Computed values

Pd2Cu2InSnBi2 (P3m1), 1 + 1 superlattice by r²SCAN+rVV10 -> cell volume per atom 20 Å^3/atom
ordered MgSe$_{0.5}$S$_{0.5}$ (P4/nmm), 2 + 2 superlattice by PET-OMAD-S (machine-learned potential) -> cell volume per atom 19 Å^3/atom
millerite (nickel sulphide) (R3m) by r²SCAN -> cell volume per atom 14 Å^3/atom; vs experiment: volume = 14.02 Å³/atom (diffraction)
CoNiSi$_{2}$Ge$_{2}$ (P4mm), 1 + 1 superlattice by GGA-PBE -> cell volume per atom 14 Å^3/atom
hcp Mg (P63/mmc) by MEAM (force field) -> cell volume per atom 23 Å^3/atom; vs experiment: volume = 23.24 Å³/atom (diffraction)
ordered In$_{0.5}$Al$_{0.25}$Ga$_{0.25}$Sb$_{0.5}$As$_{0.5}$ (Pc), 2 + 2 superlattice by PET-OMAD-S (machine-learned potential) -> cell volume per atom 28 Å^3/atom
Cd3ZnS2TeSe (Pm), 2 + 2 superlattice by PET-MAD-S 1.6 (machine-learned potential) -> cell volume per atom 27 Å^3/atom
K$_{2}$La$_{2}$BiSb (Imm2), 1 + 1 superlattice by GGA-PBE -> cell volume per atom 38 Å^3/atom
ordered Sn$_{0.5}$Ge$_{0.5}$Te (Cm) by LDA -> cell volume per atom 28 Å^3/atom
CoPdNi (P3m1) by GGA-PBEsol -> cell volume per atom 12 Å^3/atom
AgAu (P4/mmm), 1 + 1 superlattice by EAM (force field) -> cell volume per atom 17 Å^3/atom
ordered In$_{1.5}$Al$_{0.5}$NSb (Pmm2) by GGA-PBEsol -> cell volume per atom 22 Å^3/atom